DFT results

Crystal	Symmetry	System	Theory	Remark	Result	observed
scandium indium nitride Sc$_2$InN$_3$	-	(001)-cut slab, ~10 Å slab cut parallel to the {110} planes of the cubic parent structure	DFT-PBE	-	electron affinity 3.0 eV	-
SiCO$_4$	C222$_1$, orthorhombic	-	DFT-PBEsol	-	mean separation ⟨d⟩ between carbon and its 4 closest neighbors 1.383 Å	-
platinum palladium telluride PtPdTe$_4$	P2$_1$/c, monoclinic	neutral vacant platinum site ($\mathrm{Va_{Pt}}$), 24-atom host supercell	DFT-PBEsol	-	mean outward NN displacement Δr around the defect -0.063 Å; maximum host-atom displacement 0.095 Å	-
Ni(001)	-	5.2 Å thick layer	EAM (force field)	-	specific surface energy 1.9 J/m²	Ni (Fm-3m): mean surface energy = 2.28 J/m² (crystal-vapor)
GaAl5AsP5	Pmm2	-	PET-OMat-S (machine-learned potential)	-	bulk elastic modulus 79 GPa	-
hafnium titanium nitride Hf$_2$Ti$_3$N$_5$	Immm, orthorhombic	-	PET-OMAD-S (machine-learned potential)	-	atomic volume 10 A^3/atom	-
tungsten molybdenum oxide WMoO$_4$	Cmmm, orthorhombic	(100) slab, 10.5 Å thick layer	PW91	-	work function Φ 5.0 eV	-
Al$_5$PAs$_4$(100)	Imm2, orthorhombic	6.0 Å thick layer	RPBE	-	VBM depth below vacuum 5.1 eV	-
wurtzite ZnS(10$\bar{1}$0)	-	13.1 Å thick layer	HSE06@PBE	-	computed E$_{gap}$ 3.5 eV	bulk ZnS (2H, P63mc): band gap = 3.91 eV (2 K, gap at Gamma)
Zn$_2$SSe(11$\bar{2}$0)	P3m1, trigonal	5.8 Å thick layer	DFT-PBEsol	-	electron affinity 3.5 eV	-
monoclinic HfO2	P21/c	(010) surface, 5.2 Å film	DFT-PBE	-	mean nearest-neighbour (NN) spacing 1.981 Å; separation of the film's two opposite outermost atomic planes 4.149 Å; minimum atomic pair distance r$_{min}$ 1.935 Å	-
GeSiO$_4$(110)	I4$_1$md, tetragonal	4.3 Å thick layer	DFT (r2SCAN)	doubtful: it includes the strain energy of another functional's geometry	specific surface energy 1.2 J/m²	-
3C-AlN(110)	-	9.3 Å thick layer	LAK	doubtful: it includes the strain energy of another functional's geometry	specific surface energy 2.5 J/m²	-
Sc$_3$Al intermetallic	Pm$\bar{3}$m, cubic	(111) slab, 12.6 Å thick layer	DFT-PBEsol	-	specific surface energy 1.4 J/m²	-
lithium lead hafnium selenide Li$_2$PbHfSe$_4$	Pmm2, orthorhombic	lead-site antimony ($\mathrm{Sb_{Pb}}$), 1 in every 4 substituted	LAK	-	computed largest gap near E$_F$ 0.885 eV; computed HOMO-LUMO energy gap ΔE$_{HL}$ 0.000 eV	-
AuCu3-type LaPd$_3$(111)	-	9.6 Å thick layer	DFT (r2SCAN)	doubtful: it includes the strain energy of another functional's geometry	specific surface energy 1.2 J/m²	-
α-Ga2O3	R-3c	(0001) surface, 6.7 Å film	HSE06@PBE	-	VBM depth below vacuum 8.5 eV	-
TlBiSSe	C2/m	(100) surface, 7.5 Å film	DFT-PBE	-	computed E$_{gap}$ 0.9 eV	bulk TlBiSSe (trigonal layered, hexagonal setting, S/Se disordered, R-3m): band gap = 0.03 eV (2 K, infrared magneto-transmission)
L12 AgPt3	Pm-3m	-	DFT-PBE	-	lattice parameter a 3.996 Å	a = 3.89 Å (L1_2)
MgSiN$_2$	P3m1, trigonal	-	DFT-PBEsol	-	atomic volume 11 A^3/atom	-
CeAlSi	I41md	-	PBE+D3	-	net magnetization 0.2 μB per atom	-
sulvanite-type Cu3TaSe4	P-43m	-	DFT-PBE	-	lattice parameter a 5.742 Å	a = 5.664 Å (powder)
TiGeO$_4$	P$\bar{4}$2$_1$m, tetragonal	neutral vacant oxygen site ($\mathrm{Va_{O}}$) (next to 2 Ge and 1 Ti), relative to the pure elements, supercell of 24 atoms	DFT-PBEsol	doubtful: it includes the strain energy of another functional's geometry	ΔE$_f$ 4.0 eV	-
aluminum phosphide AlP	I$\bar{4}$m2, tetragonal	neutral vacant phosphorus site ($\mathrm{Va_{P}}$), Al-rich chemical potentials, 32 atoms per supercell, biaxial ε$_∥$ = -2% in (001)	PBE+D3(BJ)	doubtful: it includes the strain energy of another functional's geometry	ΔE$_f$ 2.9 eV	-
magnesium beryllium oxide MgBe$_3$O$_4$	Cm, monoclinic	(010) slab, 4.3 Å thick layer	PBEsol+D3(BJ)	-	computed E$_g$^dir 3.866 eV	-
BiSbSTe$_2$	R3m, rhombohedral	2D sheet, 2-layer stack	PBE+D3(BJ)	doubtful	electron affinity 4.3 eV	-
KO3Cl phase II	R3m	(11-20) surface, 11.4 Å film	DFT (r2SCAN)	-	specific surface energy 0.2 J/m²	-
PtGe2	Pnnm	-	DFT-PBE	-	formation energy -0.3 eV per atom	-
Ga$_2$TeSe	-	2D sheet	revPBE	-	computed E$_{gap}$ 1.5 eV	-
Cs$_2$Rb$_2$Cl$_3$Br	Pmm2, orthorhombic	neutral vacant chlorine site ($\mathrm{Va_{Cl}}$) (next to 2 Br, 4 Cl, 4 Cs and 4 Rb), biaxially strained by +0.8% in the (100) plane (tetragonal {110}), cell of 32 atoms	DFT (LDA)	doubtful	total spin magnetic moment of the cell 0.225 Bohr magnetons; maximum atom-resolved spin moment 0.021 Bohr magnetons	-
Mo$_2$Cr$_2$CN$_3$	P3m1, trigonal	-	SCAN	-	formation energy -0.4 eV per atom	-
CuPt-ordered Ga$_2$AsSb(11$\bar{2}$0)	-	8.3 Å thick layer	DFT-PBE	-	VBM depth below vacuum 4.6 eV	-